[MACE-MPA-0 (machine-learned potential)] TiWAl10 (P312), +1.5% isotropic strain within the (0001) plane: volume = 16 Å³ per atom
[GGA-PBEsol] AuCd4 (I4/mmm): volume = 20 Å³ per atom
[mBEEF] SrBiFeNbO6 (R3), -2.25% biaxial strain in the (0001) plane: volume = 13 Å³ per atom
[GGA-PBEsol] ordered Sr3As1.5P0.5 (Cm): volume = 31 Å³ per atom
[rVV10] NbWZr2S8 (P3m1), at 1.5 GPa: volume = 20 Å³ per atom
[r²SCAN] Al3B5Sb5As3 (P3m1): volume = 20 Å³ per atom
[GGA-PBEsol] Ba2CuCd4Al3 (P-4m2): volume = 24 Å³ per atom
[GGA-PBEsol] B2 PtAl (Pm-3m): volume = 14 Å³ per atom
[PET-MAD-S 1.6 (machine-learned potential)] HfRh2Cu (P4/mmm): volume = 15 Å³ per atom
[HSE06+D3(BJ)] C28H16N2 (C2/c), at 3 GPa: volume = 9 Å³ per atom [lab value: C28H16N2 (C2/c) at ambient pressure: volume = 10.38 Å³/atom (190 K, diffraction)]
[OFR2] Hf4VC2N3 (I4mm): volume = 11 Å³ per atom
[r²SCAN] PbTa6C3Ge4 (R3m): volume = 18 Å³ per atom